Calculated properties

compound & symmetry & case & functional & atomic volume [Å³/atom] & experiment \\
\hline
MoAl$_{2}$ & No. 139 & - & r2SCAN meta-GGA & 15.2 & - \\
CuAu-ordered Ga$_{0.5}$In$_{0.5}$P & No. 115 & +0.8% (001) biaxial strain & DFT-LDA & 22.4 & - \\
fluorite-type Al$_{2}$Cu & - & -3% (001) biaxial strain & DFT (PBEsol) & 15.1 & unstrained Al2Cu (I4/mcm): volume 14.96 Å³/atom (diffraction) \\
ordered Mg$_{0.5}$Zn$_{0.5}$O & No. 156 & - & DFT (PBE) & 12.3 & - \\
InGaPAs & Pm & +1.5% biaxial strain in the (100) plane & PET-OMat-S (machine-learned potential) & 25.6 & - \\
PtPdSi & F-43m & -1.5% uniaxial strain along [001] & r2SCAN meta-GGA & 15.4 & - \\
Sr2HfNbO6 & P4/mmm, no. 123 & - & BLYP & 14.3 & - \\
ZrRuSi & No. 189 & - & DFT (PBEsol) & 15.6 & volume 15.78 Å³/atom (diffraction) \\